Simulation summary

Calculations on monoclinic ScICl<sub>3</sub> in C2/m with r2SCAN+rVV10 yield a magnetic moment of 0.00 μB per atom.
Calculations on Na3CuC4 in R3m with DFT (r2SCAN) yield a calculated least direct gap of 2.75 eV.
In experiments on KSi (P-43n), the volume is 31.40 Å³/atom (293 K, diffraction). With DFT (r2SCAN), we obtain for cubic potassium silicide (KSi) in P-43n a volume of 31.4 Å³ per atom.
With DD-r2SCANH, we obtain for orthorhombic lithium metaborate (LiBO<sub>2</sub>) in Pna2<sub>1</sub> an excess of the least direct gap over the band gap by DD-r2SCANH of 0.30 eV.
Calculations on monoclinic LiB<sub>2</sub>H<sub>7</sub> in C2 with DFT-PBE yield a density of 0.62 g/cm³, an energy above competing phases of 55 meV/atom and a cohesive energy of 3.19 eV/atom.
Calculations on triclinic Zn<sub>5</sub>(ClO<sub>4</sub>)(NO<sub>3</sub>)<sub>9</sub> in P1 with r2SCAN+rVV10 yield a formation energy of -0.57 eV per atom.
With DFT (r2SCAN), we obtain for pyrochlore Lu<sub>2</sub>Ru<sub>2</sub>O<sub>7</sub> a density of 8.69 g/cm³, an energy above competing phases of -16 meV/atom and a cohesive energy of 6.16 eV/atom.
With r2SCAN+rVV10, we obtain for rhombohedral Ta<sub>4</sub>C<sub>2</sub>PCl in R-3m a formation energy of -0.89 eV per atom.
With DFT-PBE, we obtain for monoclinic Mg<sub>2</sub>(H<sub>2</sub>PO<sub>2</sub>)<sub>3</sub>(OH) in C2 a volume of 16.1 Å³ per atom.
Calculations on Rb2MnCl5 in P4/mmm with r2SCAN+U yield a calculated band gap of 1.20 eV.
Calculations on TaSbO3 in I-4 with r2SCAN+D4 yield a formation energy of -2.24 eV per atom.
Calculations on hexagonal Ce<sub>3</sub>Si<sub>5</sub> in P-62m with DFT (r2SCAN) yield a formation energy of -0.71 eV per atom.
With DFT-PBE, we obtain for trigonal Hf<sub>2</sub>SnS<sub>5</sub> in P3m1 a formation energy of -1.27 eV per atom.
With DFT (r2SCAN), we obtain for orthorhombic potassium pyrocarbonate (K<sub>2</sub>C<sub>2</sub>O<sub>5</sub>) in Pmc2<sub>1</sub> a density of 2.38 g/cm³ and a cohesive energy of 5.21 eV/atom.
Calculations on KRe3O2N4 in Amm2 with DFT (r2SCAN) yield a density of 7.97 g/cm³, an energy above competing phases of -7 meV/atom and a cohesive energy of 5.57 eV/atom.
Calculations on rhombohedral Rb<sub>2</sub>Be<sub>2</sub>O<sub>3</sub> in R-3c with r2SCAN+rVV10 yield a formation energy of -2.29 eV per atom.